DFT results

SmZn$_2$Ge$_2$ in I4/mmm, no. 139
functional: DFT (PBE)
theoretical density: 7.29 g/cm^3
energy above the lowest-energy combination of other phases: 49 meV atom⁻¹
D(E$_F$): 0.37 per eV per atom

LiCoF$_4$ in I4$_1$md, no. 109
functional: r2SCAN meta-GGA
highest magnetic moment on any atom: 3.03 μ_B
μ_0M_s: 0.00 T
ferromagnetic stabilization energy relative to the lowest competing magnetic order: -40 meV per magnetic atom
experiment: LiCoF4 (P21/c): ordered moment 3.62 μB (for Co, 2 K, neutron powder diffraction)

TlSbO2 in C2/c
functional: vdW-DF-cx
volume: 20 Å3/atom

BaPa$_2$O$_6$ in P6$_3$/mcm, no. 193
functional: r2SCAN meta-GGA
heat of formation: -3.7 eV/atom

Hg$_4$F$_9$ in R-3m, no. 166
functional: r2SCAN meta-GGA
highest magnetic moment on any atom: 0.57 μ_B
μ_0M_s: 0.00 T
ferromagnetic stabilization energy relative to the lowest competing magnetic order: -8 meV per magnetic atom

KAg$_3$Bi$_2$O$_6$ in C2, no. 5
functional: r2SCAN meta-GGA
theoretical density: 6.78 g/cm^3
cohesive energy E$_c$: 3.45 eV/atom

Ra3Ag2O4Br2 in I4/mmm
functional: rev-vdW-DF2
volume: 22 Å3/atom

Pd2Sn3Bi in R3m
functional: r2SCAN meta-GGA
theoretical density: 9.08 g/cm^3
energy above the lowest-energy combination of other phases: 57 meV atom⁻¹
cohesive energy E$_c$: 3.66 eV/atom
D(E$_F$): 0.38 per eV per atom

ScIr3B2 in P-62m
functional: DFT (PBE)
volume: 13 Å3/atom

K$_2$MnP in P4/nmm, no. 129
functional: r2SCAN meta-GGA
volume: 38 Å3/atom

Hf$_4$Mn$_5$Fe$_3$ in Amm2, no. 38
functional: r2SCAN meta-GGA
heat of formation: -0.2 eV/atom

ScW8N in P4/nmm
functional: r2SCAN meta-GGA
theoretical density: 16.84 g/cm^3
energy above the lowest-energy combination of other phases: 85 meV atom⁻¹
cohesive energy E$_c$: 7.61 eV/atom
D(E$_F$): 0.39 per eV per atom

K$_2$BaPtSe$_5$ in P2$_1$/m, no. 11
functional: r2SCAN+rVV10
heat of formation: -1.1 eV/atom

NaAu$_5$In$_6$ in P6/mmm, no. 191
functional: r2SCAN meta-GGA
net magnetization: 0.0 μB/atom

CaAl2Si2 in P-3m1, no spin
functional: r2SCAN meta-GGA
theoretical density: 2.37 g/cm^3
cohesive energy E$_c$: 4.08 eV/atom
D(E$_F$): 0.09 per eV per atom

ScCrV$_2$O$_6$ in R3, no. 146, start: r²SCAN
functional: spin-polarised G₀W₀@r2SCAN (with PBEsol+U's spin-orbit coupling added)
QP gap E$_g$ (G0W0/r2SCAN, with spin-orbit interaction): 1.10 eV
CBM spin splitting (G0W0+SOC, r²SCAN starting point): 0.00 eV
E(lowest empty d) − E$_{CBM}$ (G₀W₀/r²SCAN + SOC): 0.00 eV